First-principles data

| Formula | Symmetry | System | Theory | Remark | Result | lab value |
|---|---|---|---|---|---|---|
| Ni7Si4 | P-6m2 | - | r2SCAN+rVV10 | - | N(E) within ~0.4 eV of E_F 0.482 states/eV per atom | - |
| CuGaSeS | I2_12_12_1 | (3,3) superlattice | DFT (PBE) | - | effective mass of electrons 0.06 m_e | - |
| MoWS3Se | P3m1 | 1 + 1 superlattice | GFN1-xTB (tight binding) | - | calculated energy gap 1.29 eV | - |
| potassium niobate (KNbO3) | Pm-3m | - | MACE-MPA-0 (machine-learned potential) | - | average volume per atom 13.4 Å3/atom | KNbO3 (P4mm): volume = 12.98 Å³/atom (diffraction) |
| NbOS | - | 2D slab, bilayer, 180° twist, O on top of Nb | PBE+D3(BJ) | - | calculated energy gap 0.00 eV | - |
| CdI2 | - | sheet | PBE+D3(BJ) | - | calculated minimum direct band gap 2.672 eV | - |
| Ni4GaGeAl2 | P4/mmm | 1 + 1 superlattice | MACE-MPA-0 (machine-learned potential) | doubtful: it relaxed to a cell whose proportions differ from the given one's by over 8% | average volume per atom 12.3 Å3/atom | - |
| GeSb2Se4 | - | sheet, two layers, parallel, Se over a deeper Se | MS2 | - | calculated energy gap 0.00 eV | - |
| SiGeC6 | P-4m2 | (1,1) superlattice | DFT (PBEsol) | - | average volume per atom 8.4 Å3/atom | - |
| CsRbSnCl6 | R-3m | (2,2) superlattice | DFT-LDA | doubtful: it includes the strain energy of another functional's geometry | formation energy -1.71 eV per atom | - |
| ZrSSe | - | 2D slab, bilayer, 180° twist, S on top of Zr | PBE+D3(BJ) | - | bilayer binding energy 0.378 J m-2 | - |
| Al2AsP | Pmmn | (4,4) superlattice | SCAN | - | N(E) within ~0.4 eV of E_F 0.268 states/eV per atom | - |
| InGaSSe | - | sheet, two layers, turned 180°, Se over a hollow | PBE+D3(BJ) | doubtful | IP 5.83 eV | - |
| MnFeCo2Pt2Ni2 | Pmmm | (1,1) superlattice | PET-OMat-S (machine-learned potential) | - | formation energy -0.17 eV per atom | - |
| FeW | Pm-3m | (1,1) superlattice | RPBE | doubtful: it includes the strain energy of another functional's geometry | formation energy 0.22 eV per atom | - |
| titanium diselenide (TiSe2) | - | 2D slab | optB88-vdW | - | N(E) within ~0.2 eV of E_F 0.226 states/eV per atom | - |
| In3AlAs2P2 | Amm2 | (1,1) superlattice | DFT (PBE) | - | calculated energy gap 0.40 eV | - |
| Cs2MgCdBr6 | P-3m1 | (1,1) superlattice | DFT (PBEsol) | - | effective mass of electrons 0.40 m_e | - |
| V3Mn3Sn2 | P-6m2 | - | DFT (PBE) | doubtful: it includes the strain energy of another functional's geometry | formation energy 0.03 eV per atom | - |
| Hf2MoWN4 | P-6m2 | (1,1) superlattice | PET-MAD-S 1.6 (machine-learned potential) | - | average volume per atom 10.6 Å3/atom | - |
| MoWGe2Si2 | P4mm | (2,2) superlattice | SevenNet-l3i5 (machine-learned potential) | - | average volume per atom 14.5 Å3/atom | - |
| TaSTe | - | 2D slab | PW91 | - | N(E) within ~0.2 eV of E_F 0.780 states/eV per atom | - |
| PdNiGeSi | Pm | - | DFT (r2SCAN) | doubtful: it includes the strain energy of another functional's geometry | formation energy -0.35 eV per atom | - |
| GaAlP2 | P-4m2 | - | DFT (PBE) | - | average volume per atom 20.9 Å3/atom | - |
| thallium(I) oxide (Tl2O) | - | 2D slab, 2L, parallel, top-layer Tl over bottom-layer O | DFT (r2SCAN) | doubtful | thickness between the outermost atoms 9.621 Å; centre-to-centre interlayer spacing 6.585 Å | - |
| MoSTe | - | sheet, two layers, turned 180°, S over a hollow | MACE-MPA-0+D3(BJ) (machine-learned potential) | - | bilayer binding energy 0.467 J m-2 | - |
| In2Ga2P2SbAs | Pmm2 | 2 + 2 superlattice | DFT (PBE) | - | formation energy -0.21 eV per atom | - |
| Sb2SeTe2 | - | 2D slab | PBE+D3(BJ) | doubtful | EA 4.03 eV | - |
| GaS | - | sheet | LDA+SOC | - | calculated energy gap 2.43 eV | - |
| TiTaN | Cmmm | - | WC | - | N(E) within ~0.4 eV of E_F 0.560 states/eV per atom | - |
| Co2Ni2SiGe3 | Pm | 1 + 1 superlattice | MACE-MPA-0 (machine-learned potential) | - | bulk modulus 152 GPa | - |
| tin disulfide (SnS2) | - | 2D slab, 2L, parallel, top-layer S over bottom-layer Sn | DFT-LDA | - | IP 6.85 eV | - |